* tetragonal SrWO4: r²SCAN0 static dielectric constant 8; vs experimental value: static permittivity = 8.1 (scheelite, ceramic, at microwave frequency)
* orthorhombic CrB (Cmcm): HSE (remark: in its own antiferromagnetic order) magnetic moment 0.0 μB per atom
* calcite-type CoCO3: GGA-PBEsol volume 9 Å³ per atom; vs experimental value: volume = 9.37 Å³/atom (diffraction)
* γ-InSe (R3m): HSE lattice constant a 4.043 Å, lattice constant c 27.361 Å; vs experimental value: a = 4 Å (rhombohedral, X-ray diffraction)
* beta-LiAl (Fd-3m): HSE lattice constant a 6.328 Å; vs experimental value: a = 6.36 Å (B32 (NaTl type))
* orthorhombic perovskite SmFeO3: rev-vdW-DF2 (remark: 4f moments left out) spin moment of Fe 3.50 μB; vs experimental value: ordered moment = 3.692 μB (single crystal, for Fe, single-crystal neutron diffraction at 300 K)
* spinel ZnGa2O4 (Fd-3m): r²SCANh calculated least direct gap 4.41 eV
* B20 CoSi (P2_13): vdW-DF3-opt2 isotropic shear modulus 118 GPa, isotropic Young's modulus 300 GPa, isotropic Poisson's ratio 0.277, elastic constant C11 374 GPa, elastic constant C12 150 GPa, elastic constant C13 150 GPa; vs experimental value: C11 = 354.3 GPa (single crystal, 6.5 K, sound velocities), C12 = 131.3 GPa (single crystal, 300 K)
* CsCl-type HoRh: optB88-vdW (remark: 4f moments left out) spin moment of Rh 0.00 μB
* monoclinic NbS2Cl2 (C2/m): GGA-PBEsol formation energy -1.1 eV per atom
* SnGeS3 (P21/c): HSE06+D3 formation energy -0.5 eV per atom
* orthorhombic CsGeB3O7 (Pna2_1): B3LYP formation energy -2.4 eV per atom
* cubic Cs2AgBiBr6: AM05 volume 36 Å³ per atom
* rock-salt AgBr (Fm-3m): r²SCANh lattice constant a 5.792 Å; vs experimental value: a = 5.77 Å (sodium chloride structure, 298 K)
* orthorhombic BaSm2CuO5 (Pnma): HSE06+D3 volume 14 Å³ per atom; vs experimental value: volume = 14.42 Å³/atom (diffraction)
* ScAlO3 perovskite (Pnma): optB88-vdW elastic constant C33 389 GPa, elastic constant C44 118 GPa, elastic constant C66 155 GPa
* C14 LaOs2: r²SCANh volume 19 Å³ per atom; vs experimental value: LaOs2 (Fd-3m): volume = 19.29 Å³/atom (diffraction)
* Gd(NO3)(OH)2 (P21): GGA-PBE (remark: in its own antiferromagnetic order) magnetic moment 0.0 μB per atom
* CrSb2 (Pnnm): HSEsol volume 23 Å³ per atom; vs experimental value: volume = 22.59 Å³/atom (diffraction)
* full-Heusler Co2FeGe: MS2 volume 12 Å³ per atom
* åkermanite (Ca2MgSi2O7): GGA-PBE (remark: of the electrons alone, at long wavelengths) refractive index 1.70, birefringence 0.0118; vs experimental value: refractive index = 1.633 (akermanite, single crystal, at 589 nm, single listed index), size of the birefringence = 0.007 (akermanite, at 589 nm)
* cubic Y3Ga5O12 (Ia-3d): r²SCAN0 elastic constant C33 310 GPa, elastic constant C44 101 GPa, elastic constant C66 101 GPa; vs experimental value: C44 = 95.52 GPa (garnet, single crystal)
* C15 TaV2 (Fd-3m): optB88-vdW isotropic shear modulus 32.2 GPa, isotropic Young's modulus 91.6 GPa, isotropic Poisson's ratio 0.424, elastic constant C11 253 GPa, elastic constant C12 174 GPa, elastic constant C13 174 GPa; vs experimental value: shear modulus = 47.8 GPa (10 K, resonant ultrasound spectroscopy), Poisson's ratio = 0.375 (300 K, resonant ultrasound spectroscopy); TaV2 (alloy, Im-3m): Young's modulus = 143.8 GPa (295 K, resonant ultrasound spectroscopy)
* paraguanajuatite (Bi2Se3): GGA-PBEsol formation energy -0.4 eV per atom; vs experimental value: formation enthalpy = -33.45 kcal/mol (298 K, thermochemical measurement)